{"formula": "AlAgZn", "sg": "P-6m2", "xc": "HSE06", "lowest zone-centre optic mode frequency (negative when imaginary) [cm-1]": -42.10}
{"formula": "Ti3Zr3Te4", "sg": "Amm2, no. 38", "xc": "r2SCAN+D3(BJ)", "average distance between Ti and its 10 nearest neighbours [Å]": 3.073}
{"formula": "GaNi2Ca", "sg": "P6_3/mmc, no. 194", "xc": "r²SCAN", "ρ_calc [g/cc]": 5.309, "average nearest-neighbor distance ⟨dNN⟩ [Å]": 2.483, "lattice parameter along the a axis [Å]": 4.097, "c-axis length [Å]": 9.776, "average of the 2 shortest interatomic distances from the Ca site [Å]": 2.768}
{"formula": "NbMo5", "sg": "Cmmm", "xc": "HSE06", "average volume per atom [A^3/atom]": 15.8}
{"formula": "Pt2CuRu3Zr3Sc3", "sg": "Imm2, no. 44", "xc": "HSE06", "ΔEf [eV/atom]": -0.87}
{"formula": "MgZn2Sn2Se5", "sg": "R3m", "xc": "r²SCAN", "remark": "without LO-TO splitting", "highest optical phonon frequency at Γ [cm-1]": 259}
{"formula": "PtRh2Hf", "sg": "P4/mmm, no. 123", "xc": "PBEsol", "bulk modulus B0 [GPa]": 253}
{"formula": "Hg3Sb2BrCl", "sg": "P1", "xc": "LDA", "remark": "doubtful: the cell and its end members may not have kept one structure", "ΔE_mix vs. P-1 Hg3Sb2Br2 and P-1 Hg3Sb2Cl2 [meV/atom]": 1.490}
{"formula": "NaS", "sg": "C2/m, no. 12", "xc": "PET-OMAD-S+D3(BJ) (machine-learned potential)", "average volume per atom [A^3/atom]": 19.5, "expt.": "NaS (R-3m): volume = 26.23 Å³/atom (diffraction)"}
{"formula": "SnI2", "sg": "C2/m, no. 12", "xc": "LDA", "average volume per atom [A^3/atom]": 35.9}
{"formula": "TeO2", "sg": "C2", "case": "at 6 GPa", "xc": "PBEsol", "lattice parameter along the a axis [Å]": 6.823, "cell parameter along the b axis [Å]": 4.427, "c-axis length [Å]": 5.236, "ρ_calc [g/cc]": 6.713, "average nearest-neighbor distance ⟨dNN⟩ [Å]": 1.950, "shortest O nearest-neighbour distance [Å]": 1.933, "expt.": "TeO2 (phase not stated) at ambient pressure: density = 5.91 g/cm³ (one of two forms listed, form not named)"}
{"formula": "TlSrO6I", "sg": "P312, no. 149", "xc": "r2SCAN+D3(BJ)-ATM", "electron band mass [m_0]": 0.44}
{"formula": "SiNbC2", "sg": "I41/amd", "xc": "PET-OMat-S (machine-learned potential)", "average volume per atom [A^3/atom]": 10.3}
{"formula": "AsSbOS2", "sg": "P4/nmm", "xc": "r2SCAN+rVV10", "density of states within about 0.2 eV of the Fermi energy [states/eV per atom]": 0.042}
{"formula": "Cd4K2RbCsAs4", "sg": "C2/m, no. 12", "xc": "r²SCAN", "ΔEf [eV/atom]": -0.53}
{"formula": "HfZnN2", "sg": "I-42d, no. 122", "xc": "PBEsol", "electron band mass [m_0]": 0.60}
{"formula": "Ta2NbHfC4", "sg": "P2/m, no. 10", "xc": "PET-OMat-S (machine-learned potential)", "ΔEf [eV/atom]": -0.73}
{"formula": "Al2Ni4TiSc", "sg": "P4/mmm, no. 123", "xc": "PBEsol", "ΔEf [eV/atom]": -0.65}
{"formula": "Zn2La3", "sg": "Immm, no. 71", "xc": "HSE06", "average volume per atom [A^3/atom]": 29.1}
{"formula": "SnIn4Sb", "sg": "P4mm, no. 99", "xc": "PBEsol", "ΔEf [eV/atom]": 0.03}
{"formula": "Y2NiZn", "sg": "Amm2", "xc": "SevenNet-l3i5 (machine-learned potential)", "lowest zone-centre optic mode frequency (negative when imaginary) [cm-1]": 79.09}
{"formula": "MgHfCoGa", "sg": "F-43m", "xc": "HSE06", "remark": "doubtful: a missing or small moment may come from starting with too little spin, or none", "lowest zone-centre optic mode frequency (negative when imaginary) [cm-1]": 104.4}
{"formula": "WCo", "sg": "Pmma", "case": "+1.5% biaxial strain in the (001) plane", "xc": "HSE06", "calculated energy gap [eV]": 0.00}
{"formula": "AuPt6As", "sg": "Fm-3m, no. 225", "xc": "HSE06", "ΔEf [eV/atom]": -0.03}